First-principles data

Y2SSe2 [P-6m2], Br substituting for S, under -1% of biaxial strain in the (0001) plane (on the ordered crystal's own axes), 1 in 7 | DFT-PBEsol | lattice constant a 4.281 Å | lattice constant c 8.933 Å | mean distance from the doped site to its 3 nearest neighbours 2.639 Å | change in volume per atom -0.221 %
Co3 Ge2 [No. 187] | DFT-PBE | lattice constant a 3.930 Å | lattice constant c 4.868 Å | density 8.215 g/cm³ | mean distance to the nearest neighbour 2.336 Å | shortest distance between two atoms 2.269 Å
Cs2 S3 [No. 36] | DFT-r2SCAN | lattice constant a 7.719 Å | lattice constant b 11.16 Å | lattice constant c 8.162 Å | density 3.421 g/cm³ | mean distance to the nearest neighbour 2.630 Å | shortest distance between two atoms 2.081 Å [observed: a = 7.712, b = 10.939, c = 8.111 Å (diffraction, on the paper's own axes), density = 3.47 g/cm³]
Ga2Al2N3As [P3m1] | DFT-PBE | lattice constant a 3.304 Å | lattice constant c 11.47 Å
F3 La2 N3 Y2 [No. 6], Sr_La defect (next to 4 F and 3 N), 12.5% Sr | DFT-PBEsol | lattice constant a 6.053 Å | lattice constant b 3.732 Å | lattice constant c 7.007 Å | mean distance from the doped site to its 7 nearest neighbours 2.605 Å | change in volume per atom 0.001 %
C2 Nb1 Ta1 [No. 156], Pb_Ta defect, 1 in 9 | DFT-PBEsol | lattice constant a 3.050 Å | lattice constant c 5.742 Å | mean distance from the doped site to its 6 nearest neighbours 2.501 Å | change in volume per atom 1.965 %
TaMoC2 [P-6m2] | DFT-r2SCAN | lattice constant a 2.972 Å | lattice constant c 5.693 Å
Hf1 N3 Ti1 Zr1 [No. 5], B_N defect (site 2 of 3), 1 in 15 | DFT-r2SCAN | lattice constant a 5.502 Å | lattice constant b 9.508 Å | lattice constant c 3.171 Å | mean distance from the doped site to its 6 nearest neighbours 2.236 Å | change in volume per atom 1.255 %